In the lab, ZnS (phase not stated) shows a band gap of 3.66 eV (direct, bulk). GGA-PBEsol gives 9R-ZnS in R3m a computed bandgap energy of 2.13 eV.
GGA-PBEsol predicts that CaRh2S6 in P-31m has a computed bandgap energy of 0.00 eV.
HSE predicts that CaLi4Sb2 in R-3m has a computed bandgap energy of 1.21 eV.
HSE gives Sr5Bi2OS in P4/mmm, No. 123 a computed bandgap energy of 1.45 eV.
In the lab, BaO (Fm-3m) shows a band gap of 4.2 eV (single crystal). HSE predicts that B8 barium oxide has a computed bandgap energy of 3.83 eV.
WC predicts that ZrIr6Al in P4/mmm, No. 123 (uniaxial strain ∥ [001]: -2%) has a computed bandgap energy of 0.00 eV.
GGA-PBEsol predicts that ZnHg4S4Se in P1 (on the lattice of ZnCd4S4Se) has a computed bandgap energy of 0.00 eV.
M06-SX predicts that Ag8CuSn3 in P3m1, No. 156 (under 2 GPa pressure) has a computed bandgap energy of 0.00 eV.
HSE predicts that Cd6S2SeTe3 in P3m1, No. 156 ((10-10)-plane biaxial strain: -2.4%, cell clamped out of plane) has a computed bandgap energy of 0.90 eV.
HSEsol gives TeI4 in I41/amd (+1.2% biaxial strain in the (001) plane) (remark: doubtful: the step to a band edge, which was taken from another method's bands, may not hold here) a computed bandgap energy of 2.52 eV.
When Mg2Ge (Fm-3m) is measured, the band gap is 0.57 eV (optical indirect gap). HSE predicts that antifluorite magnesium germanide has a computed bandgap energy of 0.53 eV.
AM05 gives PbGe7 in P-4m2, No. 115 a computed bandgap energy of 0.00 eV.
DD-r2SCANH gives carbon dioxide phase III (under 2 GPa pressure) a computed bandgap energy of 11.73 eV.
HSE12s gives ordered Zn0.75Hg0.25S0.75Se0.25 in Amm2, No. 38 a computed bandgap energy of 2.21 eV.
r2SCAN+D3(BJ) gives TiSn3S8 in P3m1 a computed bandgap energy of 0.82 eV.
B3PW91 gives Cu2CdGeSeS3 in P1, No. 1 a computed bandgap energy of 1.72 eV.
MS2 gives Nb2NiPt in P2/m, No. 10 a computed bandgap energy of 0.00 eV.
In experiments on UPdIn (P-62m), the band gap is 0 eV (ZrNiAl type, a metal, no gap). r²SCAN predicts that UPdIn in P-62m, No. 189 has a computed bandgap energy of 0.00 eV.
r²SCAN predicts that NaLiMgZrSe4 in P2/m (-1% uniaxial strain along [100]) has a computed bandgap energy of 0.85 eV.
rev-vdW-DF2 gives Ti3SeTe5 in P3m1, No. 156 (+4.5% [1-100]/[11-20] shear strain) a computed bandgap energy of 0.00 eV.
HSE predicts that Ag2HgGeSe4 in Pmn21 (+2% biaxial strain in the (001) plane) has a computed bandgap energy of 0.56 eV.
N12-SX gives SrMg6Al2 in P4/mmm, No. 123 (+0.75% isotropic strain within the (001) plane) a computed bandgap energy of 0.00 eV.
GGA-PBEsol gives Ti7Ni6 in R-3m, No. 166 (+1.5% isotropic strain within the (0001) plane) a computed bandgap energy of 0.00 eV.
RS-DDH gives CaBi2HfO6 in R3 (at 8 GPa) a computed bandgap energy of 4.45 eV.
HSE gives Mg3Hg3S4Se2 in P3m1, No. 156 a computed bandgap energy of 1.15 eV.
TM predicts that Nb3Ru6AlAg2 in Immm has a computed bandgap energy of 0.00 eV.
r2SCAN+D3(BJ) gives Sn2PtS3Se3 in P3m1, No. 156 (under 1.5 GPa pressure) a computed bandgap energy of 0.37 eV.
r²SCAN gives Ta3NbW2C3 in P3m1, No. 156 a computed bandgap energy of 0.00 eV.
GGA-PBEsol predicts that Zn2CdTe3 in Cmc21 has a computed bandgap energy of 1.03 eV.
optB86b-vdW predicts that SrCo4P3 in P4/mmm, No. 123 has a computed bandgap energy of 0.00 eV.
r2SCAN+D4 gives Ba2MgS2Br2 in I4/mmm a computed bandgap energy of 2.94 eV.
As measured, unstrained CaCuO2 (P4/mmm) has a band gap of 1.5 eV. r²SCAN predicts that CaCuO2 in Cmmm (+0.5% uniaxial strain along [001]) has a computed bandgap energy of 0.00 eV.